## cubic Y2O3 (Ia-3, #206)
r2SCAN results
shear elastic modulus: 66 GPa
Young's modulus E: 173 GPa
lab value: shear modulus = 66.3 GPa (single crystal, 295 K, Brillouin spectroscopy), Young's modulus = 173 GPa (polycrystal, 293 K)

## TiTaS4 (P2/m)
r²SCAN+rVV10 results
shear elastic modulus: 33 GPa
Young's modulus E: 81 GPa

## V2Mo2O11 (P1, #1)
r²SCAN+rVV10 results
shear elastic modulus: 48 GPa
Young's modulus E: 125 GPa

## Ni3Sn (P6_3/mmc, #194)
r2SCAN results
shear elastic modulus: 75 GPa
Young's modulus E: 199 GPa

## TaVO5 (Cc, #9)
r²SCAN+U results
shear elastic modulus: 38 GPa
Young's modulus E: 92 GPa

## Re6OsPt (P-6m2, #187)
r2SCAN results
shear elastic modulus: 207 GPa
Young's modulus E: 525 GPa

## BaNi2P2 (I4/mmm, #139)
r2SCAN results
shear elastic modulus: 41 GPa
Young's modulus E: 105 GPa

## Nb5Te4 (I4/m)
r2SCAN results
shear elastic modulus: 42 GPa
Young's modulus E: 107 GPa

## CdPb2O (I4/mmm, #139)
r²SCAN+rVV10 results
shear elastic modulus: 18 GPa
Young's modulus E: 51 GPa

## Ba8Bi10O27 (R-3)
r2SCAN results
shear elastic modulus: 46 GPa
Young's modulus E: 119 GPa

## GdAsO (Imm2, #44)
r2SCAN results
shear elastic modulus: 39 GPa
Young's modulus E: 102 GPa

## BeI2 (Pna2_1, #33)
r2SCAN results
shear elastic modulus: 2 GPa
Young's modulus E: 4 GPa

## Ba2Mg4Bi3Sb (P3m1, #156)
r2SCAN results
shear elastic modulus: 25 GPa
Young's modulus E: 61 GPa

## Y5Sb4Se (I4/m)
r2SCAN results
shear elastic modulus: 43 GPa
Young's modulus E: 106 GPa

## AcP (P6_3/mmc, #194)
r2SCAN results
shear elastic modulus: 41 GPa
Young's modulus E: 103 GPa

## CaScRuH6 (F-43m, #216)
r2SCAN results
shear elastic modulus: 36 GPa
Young's modulus E: 93 GPa

## Li3NiIr5Zn (Cm)
r2SCAN results
shear elastic modulus: 81 GPa
Young's modulus E: 213 GPa

## Cu3Pd2PtO6 (Pmna, #53)
r2SCAN results
shear elastic modulus: 44 GPa
Young's modulus E: 121 GPa

## YTaNb2O6 (Cmcm, #63)
r2SCAN results
shear elastic modulus: 113 GPa
Young's modulus E: 279 GPa

## Ge2Te (Cmcm)
r²SCAN+rVV10 results
shear elastic modulus: 21 GPa
Young's modulus E: 53 GPa

## Co3Cm5NbO13 (P2_1, #4)
r²SCAN+U results
shear elastic modulus: 59 GPa
Young's modulus E: 158 GPa

## Y2Ge2O7 (C2/m, #12)
r²SCAN+rVV10 results
shear elastic modulus: 49 GPa
Young's modulus E: 131 GPa

## Mo7Si (Pm-3, #200)
r2SCAN results
shear elastic modulus: 97 GPa
Young's modulus E: 258 GPa

## KSbP2S6 (P1, #1)
r2SCAN results
shear elastic modulus: 5 GPa
Young's modulus E: 12 GPa

## V3Fe5CuGe (R3m, #160)
r2SCAN results
shear elastic modulus: 37 GPa
Young's modulus E: 103 GPa

## ScZn2 (P63/mmc)
PBEsol results
shear elastic modulus: 56 GPa
Young's modulus E: 139 GPa

## Au3Si4P4H (R3m, #160)
PBEsol results
shear elastic modulus: 28 GPa
Young's modulus E: 74 GPa

## MnAl2GeO6 (R3, #146)
r²SCAN+U results
shear elastic modulus: 115 GPa
Young's modulus E: 294 GPa

## beta-AgAlO2
r2SCAN results
shear elastic modulus: 32 GPa
Young's modulus E: 88 GPa

## CdGeAs2 (Pna21)
r²SCAN+rVV10 results
shear elastic modulus: 31 GPa
Young's modulus E: 79 GPa
lab value: CdGeAs2 (I-42d): shear modulus = 28 GPa, Young's modulus = 76.2 GPa

## CaAuO2 (Cmce)
r2SCAN results
shear elastic modulus: 37 GPa
Young's modulus E: 99 GPa

## HfZn2 (P6_3/mmc, #194)
PBEsol results
shear elastic modulus: 70 GPa
Young's modulus E: 177 GPa